Calculated properties

compound, space group, system, measured, theory, remark, result
rock-salt LaN, Fm-3m, -, -, LDA, -, shear modulus (Hill average) 75.90 GPa; Young's modulus (Hill average) 192.2 GPa; elastic constant C11 241.1 GPa; elastic constant C12 84.73 GPa; elastic constant C44 74.41 GPa; Poisson's ratio (Hill average) 0.266
C2 Si1 Zr1, No. 156, -, -, PBEsol, -, hole mass (harmonic mean over directions) 0.478 m_e
Mn1 Nd2 O4, No. 139, -, -, PBE, -, net moment 1.31 μB per atom
S1 Se1 W1, No. 160, -, "S1 Se1 W1 (R3m): optical gap 1.77 eV (film, 1 layer, 295 K, micro-photoluminescence peak)", HSE06@PBE, -, theoretical band gap 1.26 eV
Ag2 Ba2 C1 Se1, No. 187, 1 GPa, -, PBE, doubtful, density of states within about 0.2 eV of the Fermi level 0.100 states/eV per atom
α-B, R-3m, -, -, CHGNet 0.3.0 (machine-learned potential), -, lowest optical phonon at the zone centre (negative if imaginary) 88.30 cm⁻¹
WS2, -, "sheet, +2% uniaxial strain in its plane, at right angles to a shortest lattice vector, other dimensions held", -, r2SCAN, -, electron affinity 4.21 eV
B2 CoAl, -, 1.5 GPa, "CoAl (Pm-3m) at ambient pressure: band gap 0 eV (metallic, no gap)", PBE, -, theoretical band gap 0.00 eV
delafossite YCuO2, No. 166, "uniaxially strained by +1% along [0001], zero transverse strain", -, PBE0, -, theoretical smallest direct gap 4.994 eV
Co1 Li2 Ni1 O4, No. 164, -, -, PBEsol, -, density of states within about 0.2 eV of the Fermi level 0.470 states/eV per atom; spin polarisation near the Fermi level 82.64 %; largest spin moment on one atom 0.786 μB
Al1 In1 P2, No. 160, -2% equibiaxial strain in (0001), -, PBE, -, "hole mass (harmonic mean over directions) 0.305 m_e; energy relative to the unstrained cell 9.196 meV/atom; mean in-plane stress, positive in tension -3.214 GPa"
Cr1 Cu1 O2, No. 12, +2.4% uniaxial strain parallel to [001], "Cr1 Cu1 O2 (R-3m): ordered moment 2.8 μB (for Cr, give or take 0.2, the largest moment of an elliptical helix, at 5 K, by neutron diffraction, on a single crystal)", r2SCAN, -, largest spin moment on one atom 2.799 μB
Hf1 Pt1 S2 Se2, No. 6, +4.5% shear deformation between [010] and [100], -, PBE+D3(BJ), -, lowest optical phonon at the zone centre (negative if imaginary) 74.38 cm⁻¹
Re1 S1 Te1, No. 160, -, -, rVV10, without LO-TO splitting, top optical phonon 353 cm⁻¹
C1 Ge3 Ru4, No. 146, -, -, WC, doubtful: the gap is so narrow that the bands may be crossed or inverted, theoretical smallest direct gap 0.153 eV
Mo2 S3 Se5 W2, No. 156, -1% equibiaxial strain in (0001), -, GLLB-SC, -, hole mass (harmonic mean over directions) 1.066 m_e
Al1 As6 Ga4 In1, No. 8, -, -, PBEsol, -, hole mass (harmonic mean over directions) 0.079 m_e
cubic perovskite SrNbO3, Pm-3m, "+1% biaxial strain in the (001) plane, other dimensions held", -, PET-MAD-S 1.6 (machine-learned potential), -, "energy relative to the unstrained cell 3.561 meV/atom; mean in-plane stress, positive in tension 4.225 GPa"
TaNbNi6, P4/mmm, -, -, PBE, -, density of states within about 0.2 eV of the Fermi level 1.605 states/eV per atom; spin polarisation near the Fermi level 31.96 %; largest spin moment on one atom 0.315 μB
Ir5 Mo7 Pt3 W1, No. 6, -, -, MACE-MPA-0 (machine-learned potential), -, lowest optical phonon at the zone centre (negative if imaginary) 68.73 cm⁻¹
NaCl-type ScAs, -, -, volume 20.39 Å³/atom (diffraction), LDA, -, volume 19.2 Å³ per atom
D022 TaAl3, -, -, -, revPBE, -, density of states within about 0.2 eV of the Fermi level 0.154 states/eV per atom; mean Fermi velocity 3.502 10⁵ m/s
rocksalt NaBr, No. 225, +1.5% equibiaxial strain in (001), "unstrained NaBr (NaCl structure, Fm-3m): band gap 7.5 eV (approximate value)", PBE, -, theoretical band gap 4.14 eV
Nb6Zn7, R-3m, -3% biaxial strain in the (0001) plane, -, LDA, -, strain normal to the (0001) plane 2.297 %